At the LDA level, SnPtS₃Se (space group P3m1, trigonal) shows a calculated energy gap of 0.3 eV. At the r2SCAN+D3(BJ)-ATM level, CdInAlSe₃Te (space group P1, triclinic) (+3.6% strain applied along the [100] axis) shows a calculated energy gap of 1.8 eV. According to DD-PBE0, boron tribromide (BBr₃) (space group P6₃/m, hexagonal) has a calculated energy gap of 7.0 eV. At the HSE06 level, rhombohedral lanthanum ferrite (remark: doubtful) shows a calculated energy gap of 1.9 eV. At the DSH+SOC level, PbCdSn₂Se₄ (space group C2/m, monoclinic) (-1.5% (010) biaxial strain) shows a calculated energy gap of 0.4 eV. At the optB86b-vdW level, NbAg₄ (space group I4/m, tetragonal) (with the lattice vectors of NbPd₄) shows a calculated energy gap of 0.0 eV. At the r2SCAN level, calcium indate (CaIn₂O₄) (space group Fd3̄m, cubic) (-3.6% (001) biaxial strain) shows a calculated energy gap of 2.6 eV. In the lab, unstrained CaIn2O4 (orthorhombic, Pnma) shows a band gap of 3.88 eV (powder, diffuse reflectance). According to HSE03, Ta7Ir (space group I4/mmm) has a calculated energy gap of 0.0 eV. At the HSE06 level, TiCrRu₄Ir₂ (space group Cmmm, orthorhombic) shows a calculated energy gap of 0.0 eV. At the r2SCAN+SOC level, YLu₂F₃Br₆ (space group C2/m, monoclinic) (-0.5% strain applied along the [001] axis) shows a calculated energy gap of 4.1 eV. According to LC-ωPBE, nickel metavanadate (NiV₂O₆) (space group C2/m, monoclinic) has a calculated energy gap of 8.4 eV. At the HSE06 level, Ti₂PtNiGe₂ (space group R3m, rhombohedral) shows a calculated energy gap of 1.1 eV.